Simulation summary

According to r2SCAN meta-GGA, a Co1 Cu2 In3(110) slab in Cmmm, #65 has a work function Φ of 4.25 eV. At the r2SCAN+U level, Cu16 O24 Sr7 Zn1 in P1, #1 shows a magnetic moment per atom of 0.00 Bohr magnetons per atom. At the HSE06 hybrid DFT level, wurtzite zinc oxide shows a cell volume per atom of 11.9 Å^3/atom. In the lab, ZnO (P63mc) shows a volume of 11.90 Å³/atom (293 K, diffraction). At the r2SCAN meta-GGA level, Ga2 S3 Te1 Zn1 in P1, #1 shows a magnetic moment per atom of 0.00 Bohr magnetons per atom. According to HSE06+D3, cadmium thioaluminate in Pnma, #62 has an E_form of -1.08 eV per atom. According to r2SCAN+rVV10, K2Li4SrGe24P24 in P4/m has an E_form of -0.20 eV per atom. At the RPBE level, Cd1 Cu2 Ga6 Ti3 in P4/mmm, #123 (slab: large) shows an E_ads(H) from RPBE of -0.38 eV. According to r2SCAN+U, Al2 Be2 Mn1 Ni1 O8 in P21/m, #11 has a shear modulus of 140 GPa and a Young modulus of 345 GPa. At the r2SCAN meta-GGA level, Cu3 Ir2 O24 Pt3 Ru4 in P2, #3 shows a shear modulus of 86 GPa and a Young modulus of 227 GPa. According to r2SCAN meta-GGA, an Al2 Ru2 Si1(105) slab in I4/mmm, #139 has a work function Φ of 4.64 eV. According to vdW-DF3-opt2, Nb2 S6 Ti1 in P-3m1, #164 has a calculated density of 4.23 g/cm^3, an energy relative to competing phases of 10 meV per atom and a total DOS at the Fermi energy of 0.65 per eV per atom. According to r2SCAN+rVV10, As1 Se2 Tl1 Zr2 in R-3m, #166 has a magnetic moment per atom of 0.00 Bohr magnetons per atom. At the r2SCAN meta-GGA level, Ir1 Os1 V1 Zn1 in R-3m, #166 shows an E_form of -0.35 eV per atom. At the r2SCAN+rVV10 level, a Ge30 Mo1 Na1 Se24 Te8(11-20) slab in R3m, #160 shows an E_surf of 0.43 J m-2. According to r2SCAN meta-GGA, a Co1 Ir1 Si2(111) slab in P21/m, #11 (without spin polarization) has an E_surf of 2.11 J m-2. At the r2SCAN meta-GGA level, alpha-tantalum oxyphosphate shows an E_form of -2.79 eV per atom. At the r2SCAN meta-GGA level, a hafnium oxide(110) slab in Pbcn, #60 shows an E_surf of 1.56 J m-2. At the the study of adsorption in HSE06 (starting from r2SCAN's structures) level, an Au3 Y1 Zn2(0001) slab in P-3m1, #164 shows an E_ad of H using HSE06 of 0.15 eV, an adsorption energy E_ads of CO calculated with the HSE06 hybrid functional of -0.42 eV and a HSE06 adsorption energy of H relative to that of CO of 0.57 eV. At the a hydrogen-like model (on r2SCAN+rVV10's band mass) level, H(i) in Bi1 I3 La1 Sb1 in P3, #143 (remark: a hydrogen-like estimate) shows an acceptor level position above E_v of 0.09 eV and a depth ΔE of the deepest defect level from the closer of E_c and E_v of 0.09 eV. At the r2SCAN meta-GGA level, Ba1 H7 Lu1 Sr1 in C2/c, #15 shows an E_form of -0.58 eV per atom. At the r2SCAN+U level, β-magnesium pyrophosphate (without spin polarization) shows a calculated density of 3.15 g/cm^3. Measurements on Mg2P2O7 (monoclinic, P21/c) find a density of 3.058 g/cm³. According to r2SCAN meta-GGA, the (20-23) surface of NiAs-type MgSe in P63/mmc has an E_surf of 0.65 J m-2. At the r2SCAN meta-GGA level, Ag1 As1 S3 Sr1 in P213, #198 shows a calculated density of 3.55 g/cm^3, an energy relative to competing phases of -9 meV per atom and a cohesive energy per atom of 3.69 eV per atom. At the r2SCAN+rVV10 level, Cs2 Hg1 Se1 in Fm-3m, #225 shows a shear modulus of 9 GPa and a Young modulus of 23 GPa. At the r2SCAN meta-GGA level, B4 N13 W6 in P-6, #174 shows an E_form of -0.60 eV per atom. According to r2SCAN meta-GGA, As1 La2 Pt2 Si1 in Imm2, #44 has a shear modulus of 37 GPa and a Young modulus of 101 GPa. According to r2SCAN meta-GGA, Ge2 O10 Ru3 in P21/c, #14 has a cell volume per atom of 12.4 Å^3/atom. At the DFT (PBEsol) level, Co1 Pt2 in P63mc, #186 shows a shear modulus of 96 GPa and a Young modulus of 257 GPa. According to r2SCAN+rVV10, CoNb4S9 in Cm (no spin) has a cell volume per atom of 22.3 Å^3/atom. At the r2SCAN meta-GGA level, Cs1 Ge4 Sr3 in Pmmn, #59 shows a magnetic moment per atom of 0.00 Bohr magnetons per atom. At the r2SCAN+rVV10 level, Al2 C7 N2 Si7 in P3m1, #156 shows a magnetic moment per atom of 0.00 Bohr magnetons per atom. At the the study of a defect (r2SCAN, against HSE06's band edges) level, interstitial Cl in Mg3WO6 in R-3 shows a formation energy of the defect with the Fermi level at mid-gap, under growth conditions that favour it of 5.03 eV and a chlorine interstitial defect formation energy relative to the pure element, with the Fermi level at midgap of 3.83 eV.